Formula & Space group & Case & Theory & Remark & Result & lab value \\
\hline
InLiSn & F-43m, cubic & - & OFR2 & - & near-Fermi-level density of states (DOS, window half-width ≈ 0.2 eV) 0.430 states/eV per atom; average v_F 10.92 10⁵ m/s & - \\
aluminum nitride & F-43m, cubic & uniaxial strain ε = +4.5% along [001] & PET-MAD-S 1.6 (machine-learned potential) & - & E_strain 14.36 meV/atom; uniaxial stress σ (positive in tension) 10.25 GPa & - \\
SrIn5Pd2 & Immm & - & optB88-vdW & doubtful: it includes the strain energy of another functional's geometry & ΔH_f -0.45 eV/atom & - \\
AgZnGaS3 & Cm, monoclinic & - & DFT-r2SCAN & - & volume per atom 20.9 Å^3/atom & - \\
Ga3BP3Bi & Amm2, orthorhombic & - & DFT-PBEsol & - & Debye temperature derived from elastic moduli 375.1 K & - \\
ordered Sn0.25Ge0.75Pb2 & P3m1, trigonal & - & DFT-PBEsol & without LO-TO splitting & top zone-centre optical mode 168 cm⁻¹ & - \\
Ca3MnC4 & C2/m, monoclinic & - & MACE-MPA-0 (machine-learned potential) & - & polycrystalline shear modulus in the Voigt-Reuss-Hill approximation 29.85 GPa; isotropic Young's modulus in the Voigt–Reuss–Hill (VRH) scheme 76.78 GPa; isotropic Poisson ratio (VRH) 0.286; longitudinal sound velocity v_l (polycrystalline) 5.898 km/s; polycrystalline shear wave velocity 3.229 km/s; Debye temperature derived from elastic moduli 423.8 K & - \\
W2PbP & Cmm2, orthorhombic & - & PET-OMAD-S (machine-learned potential) & - & volume per atom 17.3 Å^3/atom & - \\
CaAl2Si2 & P63/mmc, hexagonal & - & DFT-PBEsol & - & bulk modulus 64 GPa & - \\
ilmenite-type sodium niobate & R-3, rhombohedral & - & DFT-PBEsol & without LO-TO splitting & top zone-centre optical mode 778 cm⁻¹ & - \\
MgNi2Ga & P4/mmm & - & DFT-HSE06 & - & ΔH_f -0.35 eV/atom & - \\
beryllium selenide & P42/mnm, tetragonal & - & DFT (LDA) & - & ΔH_f -0.75 eV/atom & - \\
FrRb2TaO4 & I-42m & +1% biaxial strain in the (001) plane & DFT-PBEsol & - & E_strain 0.603 meV/atom; mean in-plane stress (negative in compression) 0.417 GPa & - \\
CdGeBi2 & I-42d, tetragonal & - & r2SCAN+SOC & - & volume per atom 35.3 Å^3/atom & - \\
BaRu2Sb2 & I4/mmm, tetragonal & - & TM & - & ΔH_f -0.47 eV/atom & - \\
AuSbF6 & R-3, rhombohedral & - & DFT-HSE06 & - & theoretical lowest direct band-gap energy E_dir 2.676 eV; polycrystalline shear modulus in the Voigt-Reuss-Hill approximation 1.00 GPa; isotropic Young's modulus in the Voigt–Reuss–Hill (VRH) scheme 2.76 GPa; second-order elastic constant C11 4.53 GPa; second-order elastic constant C12 2.50 GPa; second-order elastic constant C13 4.83 GPa & - \\
HfTaWMo & Pm & on the lattice of TiTaWMo & DFT-r2SCAN & - & near-Fermi-level density of states (DOS, window half-width ≈ 0.2 eV) 0.865 states/eV per atom; average v_F 4.825 10⁵ m/s; orientationally averaged unscreened plasma frequency 6.733 eV; product of resistivity and electron mean free path, averaged over directions 6.763 10⁻¹⁶ Ω m² & - \\
silicon & P21/m, monoclinic & at 8 GPa & GFN1-xTB (tight binding) & - & volume per atom 20.8 Å^3/atom & Si (Fd-3m) at ambient pressure: volume 20.02 Å³/atom (diffraction) \\
AuCuGa2O4 & P-6m2, hexagonal & at 4 GPa & DFT-HSE06 & - & theoretical VBM–CBM gap 1.51 eV & - \\
BiAsSeTe2 & R-3m, rhombohedral & - & rVV10 & without LO-TO splitting & top zone-centre optical mode 182 cm⁻¹ & - \\
VAu5 & P4/mmm, tetragonal & - & DFT-PBEsol & not the ground state; doubtful; without LO-TO splitting & top zone-centre optical mode 247 cm⁻¹ & - \\
Y2InCu3 & P4mm & - & DFT-HSE06 & doubtful: it includes the strain energy of another functional's geometry & ΔH_f -0.22 eV/atom & - \\
HfSiGe2O8 & Pmmm, orthorhombic & - & GW (G0W0 from PBEsol) & - & theoretical VBM–CBM gap 3.54 eV & - \\
ordered GaAs0.6Sb0.4 & R3m, rhombohedral & - & HISS & - & theoretical lowest direct band-gap energy E_dir 0.624 eV & GaAs0.6Sb0.4 (alloy, F-43m): band gap 0.95 eV (298 K, E0 transition; flash-evaporated films and bulk samples, optical measurement) \\
lead antimonate & C2/m, monoclinic & - & SOGGA & - & ΔH_f -1.23 eV/atom & - \\
Li2HgGeTe4 & I-42m, tetragonal & - & DFT-PBEsol & - & theoretical VBM–CBM gap 0.47 eV & - \\
WZ aluminum arsenide & - & - & DFT-r2SCAN & - & theoretical lowest direct band-gap energy E_dir 2.294 eV & AlAs (F-43m): smallest direct gap 3.13 eV (Gamma-Gamma) \\
ScPt2In & Cmcm, orthorhombic & - & SevenNet-0 (machine-learned potential) & without LO-TO splitting & top zone-centre optical mode 211 cm⁻¹ & - \\
Al2AuZn3 & R-3m, rhombohedral & - & LAK & - & near-Fermi-level density of states (DOS, window half-width ≈ 0.2 eV) 0.310 states/eV per atom & - \\
Ti2ZrMo2 & R-3m, rhombohedral & - & EAM (force field) & - & second-order elastic constant C44 46.85 GPa; isotropic Poisson ratio (VRH) 0.326; longitudinal sound velocity v_l (polycrystalline) 5.641 km/s; polycrystalline shear wave velocity 2.869 km/s; Debye temperature derived from elastic moduli 368.8 K & - \\
L12 Pt3In & Pm-3m, cubic & uniaxial strain ε = +2.25% along [111] & DFT-HSE06 & - & theoretical VBM–CBM gap 0.00 eV & unstrained Pt3In (Cu3Au type, Pm-3m): band gap 0 eV (a metal, no gap) \\
Pd2AuSn2 & P3m1 & - & DFT-PBEsol & - & phonon-induced electrical resistivity parallel to the basal plane at room temperature 15.41 μΩ-cm; c-axis resistivity due to electron-phonon scattering at room temperature 30.07 μΩ-cm; dimensionless electron–phonon coupling λ_el-ph 0.340; electronic MFP λ_e (T = 300 K) 9.644 nm & - \\